First-principles data

Task: estimate the r2SCAN result for Na2Fe2O5 (P4/nmm).
Answer: maximum local magnetic moment 3.47 μ_B, saturation magnetization 0.00 T and E(lowest non-FM order) − E(FM) -187 meV per magnetic atom

Q: What does r2SCAN give for cubic Cr₂HgSe₄ (Fd3̄m, cubic)?
A: The maximum local magnetic moment is 2.95 μ_B and the saturation magnetization is 0.44 T.
Experiment gives it an ordered moment of 3 μB (for Cr, 2 K, saturation magnetization per Cr ion) and a saturation moment per atom of 0.806 μB (spinel).